BEEF-vdW gives ZrVS3Se in Pm a density of states within about 0.2 eV of the Fermi energy of 0.518 states/eV per atom, a spin polarization near the Fermi level of 89.89 % and a max. atomic spin moment ms of 1.128 μ_B.

r²SCAN predicts that ZrScZn4 in P63mc has a volume of 16.5 Å^3/atom.

GGA-PBEsol predicts that americium disulfide in P21/m (remark: not the ground state) has a volume of 19.2 Å^3/atom.

r²SCAN gives Rb4MoS4 in P-43m (sheared by +1.2% between the [110] and [001] axes) (remark: doubtful) an electron effective mass of 1.28 m_0.

r²SCAN gives Ni3Se4 in Fd-3m a lattice parameter a of 9.925 Å, a mass density of 6.686 g/cm³ and an avg. NN distance rNN of 2.323 Å. In the lab, it shows a = 9.94 Å (X-ray diffraction) and a density of 6.62 g/cm³ (trüstedite, calculated from X-ray cell).

MACE-MPA-0 (machine-learned potential) predicts that LuGe3O6H3 in R3m (remark: doubtful: it relaxed to a cell whose proportions differ from the given one's by over 8%; without LO-TO splitting) has a highest optical phonon frequency at Γ of 3694 cm-1.

TASK predicts that Ba2YAuO6 in P4/mmm (P4/mmm configuration, 33% heteroatomic pairs) has a calculated band gap Eg of 0.00 eV.

GGA-PBEsol gives Ca6Pt2Au in P-31m (using the Sr6Pt2Au cell parameters) a density of states within about 0.2 eV of the Fermi energy of 0.620 states/eV per atom.

revM11 gives C10H6F6N2O2 in P-1 (at 2 GPa) a calculated band gap Eg of 9.03 eV.

r²SCAN gives MnPt2Zn in R-3m a formation energy from the elements of -0.63 eV per atom.

GGA-PBEsol predicts that iron monoboride in Cmcm (uniaxial strain ε = +1% along [010]) has a net magnetic moment μ of 0.58 μ_B/atom. In the lab, unstrained FeB (FeB type, Pnma) shows a saturation moment per atom of 0.56 μB (bulk magnetic measurements).

SCAN gives Ba3In2O6 in I4/mmm (biaxial ε∥ = -0.8%, (001) plane) a calculated minimum direct band gap of 1.975 eV.

GGA-PBEsol gives Mg5HgS4Se2 in P3m1 (biaxially strained by -4.5% in the (11-20) plane, cell otherwise fixed) an electron effective mass of 0.22 m_0.

GGA-PBEsol predicts that SrCuSF in P4/nmm has a 50th-percentile optical transition energy of 5.880 eV.

HSE gives Sr2CoGe in R3m (uniaxial strain ε = +2% along [0001]) (remark: doubtful) a Fermi-surface average of vF of 3.744 10⁵ m/s.

GGA-PBEsol predicts that Pb4Sn3Te7 in R3m has a formation energy from the elements of -0.34 eV per atom.

HSE06+D3 gives C6Br4O6Ru2 in C2/m (sheared by +1.2% between the [100] and [010] axes) an avg. NN distance rNN of 1.536 Å, a shortest O–neighbor distance in the first coordination shell of 1.136 Å and a maximum distance from O to its first-shell neighbors of 1.138 Å.

r²SCAN+D3(BJ) predicts that RuAgF6 in P-31c has a net magnetic moment μ of 0.38 μ_B/atom.

PBE0 gives Ag3VSe4 in P-43m a calculated band gap Eg of 2.30 eV.

LDA predicts that NiAs-type scandium monotelluride (biaxial ε∥ = -1.5%, (10-10) plane) has a volume of 23.6 Å^3/atom.

HSE predicts that ordered Pb2MgSe2.5Te0.5 in P-3m1 has a volume of 27.3 Å^3/atom.

MACE-MPA-0 (machine-learned potential) gives ordered Ba0.5Sr0.5PO3 in Cm a volume of 17.1 Å^3/atom.

r²SCAN gives ordered CdSn0.5Si0.5P2 in I-4 a hole conductivity effective mass (directional harmonic mean) of 0.322 m_0.

SevenNet-l3i5 (machine-learned potential) gives HfRhCoGa in F-43m a second-order elastic constant C11 of 172.2 GPa, a second-order elastic constant C12 of 180.1 GPa and a second-order elastic constant C44 of 37.78 GPa.